Q: What does r²SCAN+D3(BJ)-ATM give for Cu₂Pd₃ (R3̄m, rhombohedral)?
A: The calculated band-gap energy is 0.0 eV.

Q: What does r²SCAN give for InCuTb₂C (P4/mmm, tetragonal)?
A: The calculated band-gap energy is 0.0 eV.

Task: estimate the evGW0@r²SCAN result for CdCaO₂ (P4/nmm, tetragonal) (superlattice with a 2 + 2 repeat).
Answer: calculated band-gap energy 2.5 eV
Experimentally, Cd0.5Ca0.5O (alloy, Fm-3m) has an optical gap of 2.83 eV.

Task: estimate the HSE result for Pt₂MgSi₂ (Cmcm, orthorhombic).
Answer: calculated band-gap energy 0.0 eV

Q: What does PBEsol+DMFT give for ZnMnSr₂O₂Se₂ (P3m1, trigonal)?
A: The calculated band-gap energy is 2.1 eV.

Q: What does HSE06+D3 give for ordered Mo₀.₇₅W₀.₂₅SSe (Pm, monoclinic)?
A: The calculated band-gap energy is 1.5 eV.

Task: estimate the GGA-PBEsol result for Ti2TaWMo2Co2 (Pmm2) (1 + 1 superlattice).
Answer: calculated band-gap energy 0.0 eV

Q: What does LDA give for InZr₃ (Pm3̄n, cubic)?
A: The calculated band-gap energy is 0.0 eV.

Task: estimate the HSE result for ordered Ge₀.₂₅Si₀.₇₅ (I4̄2d, tetragonal).
Answer: calculated band-gap energy 1.1 eV

Q: What does r²SCAN give for Pb4SSeTe2 (R-3m)?
A: The calculated band-gap energy is 0.9 eV.

Q: What does HSE give for TiTa (P6̄m2, hexagonal) (superlattice with a 1 + 1 repeat)?
A: The calculated band-gap energy is 0.0 eV.

Task: estimate the LDA result for BiAuCa (P6₃mc, hexagonal).
Answer: calculated band-gap energy 0.0 eV